Calculated properties

GdLuTi4Ir4 (space group P4/mmm), superlattice, 1/1 stacking by HSE06 -> magnetic moment 0.92 μ_B/atom
Rh6FeIr (space group P-3m1), superlattice, 2/2 stacking by r²SCAN -> magnetic moment 0.65 μ_B/atom
TaCo (space group Pm-3m) by r²SCAN (remark: not the ground state) -> magnetic moment 0.91 μ_B/atom
Mn2SSe2, 2D sheet, bilayer, parallel stacking, Se over Se by r2SCAN+rVV10 -> magnetic moment 1.60 μ_B/atom
AgRuRh2Co2 (space group Pmm2), superlattice, 1/1 stacking by TM -> magnetic moment 0.78 μ_B/atom
WMnO4 (space group Cmcm) by r²SCAN (remark: not the ground state) -> magnetic moment 0.83 μ_B/atom
TmPtSb (space group F-43m) by HSE12 (remark: doubtful: the run may have ended in a false, metastable or unconverged electronic or spin state) -> magnetic moment 0.65 μ_B/atom
B2 VFe by PBEsol -> magnetic moment 0.37 μ_B/atom; vs observed: net moment = 0.41 μB/atom (roughly)
L12 FePt3 (space group Pm-3m) by LDA (remark: not the ground state) -> magnetic moment 0.99 μ_B/atom; vs observed: FePt3 (disordered, Fm-3m): saturation moment per atom = 1 μB (disordered by plastic deformation, 24.9 at.% Fe)
Na2TiCrSe4 (space group P2/m) by r²SCAN -> magnetic moment 0.50 μ_B/atom
NbCo4Cu (space group F-43m) by OFR2 -> magnetic moment 0.63 μ_B/atom
Co2NiCuAl2In2 (space group Pm), superlattice, 2/2 stacking by r²SCAN -> magnetic moment 0.20 μ_B/atom
CoCuF4 (space group P-42_1m), superlattice, 2/2 stacking by HSE06 -> magnetic moment 0.67 μ_B/atom
V2FeRu (space group Pmma), superlattice, 4/4 stacking by PBEsol -> magnetic moment 0.25 μ_B/atom
MnCdSe2 (space group P-6m2), superlattice, 2/2 stacking by HSE06 (remark: not the ground state) -> magnetic moment 1.25 μ_B/atom
Mg4CoCu3 (space group P4/mmm) by HSEsol -> magnetic moment 0.19 μ_B/atom
FeCo2Zn (space group Fm-3m) by PBEsol -> magnetic moment 1.19 μ_B/atom
MnFe (space group Pm-3m) by LDA -> magnetic moment 1.46 μ_B/atom
TaFe2Pt (space group P4/mmm) by vdW-DF -> magnetic moment 0.69 μ_B/atom
Fe2KSe2 (space group I4/mmm) by SOGGA -> magnetic moment 1.16 μ_B/atom
Ti2Fe4AlGa (space group P4/mmm), 1 + 1 superlattice by r2SCAN-L -> magnetic moment 0.14 μ_B/atom
Y2MoO2 (space group I4/mmm) by PBEsol -> magnetic moment 0.76 μ_B/atom
MoWB2O8 (space group P-4), superlattice, 1/1 stacking by PBEsol -> magnetic moment 0.12 μ_B/atom
VAu2 (space group Immm) by r²SCAN (remark: doubtful: it relaxed to a cell whose proportions differ from the given one's by over 8%) -> magnetic moment 0.75 μ_B/atom
MgMnSe2 (space group P4/mmm), superlattice, 1/1 stacking by AM05 (remark: not the ground state) -> magnetic moment 1.23 μ_B/atom
TiAu2 (space group I4/mmm) by r²SCAN -> magnetic moment 0.18 μ_B/atom
TaNbMn2Ni4 (space group P4/mmm), superlattice, 1/1 stacking by PBEsol+SOC -> magnetic moment 0.60 μ_B/atom
NaTbSe2 (space group R-3m) by PBE0 -> magnetic moment 1.50 μ_B/atom
MoCoRhGa (space group P4/nmm), superlattice, 1/1 stacking by r²SCAN -> magnetic moment 0.28 μ_B/atom
UBiTe (space group P4/nmm) by HSE06 -> magnetic moment 0.96 μ_B/atom; vs observed: saturation moment per atom = 0.7333 μB (single crystal, along c, 2 K, VSM magnetisation against field)
Gd2B3C2 (space group Cmmm) by r²SCAN -> magnetic moment 2.06 μ_B/atom
CoNi (space group P4/nmm), superlattice, 4/4 stacking by LDA -> magnetic moment 1.06 μ_B/atom; vs observed: CoNi (Fm-3m): saturation moment per atom = 1.2 μB (extrapolated to 0 K and infinite field, magnetic induction)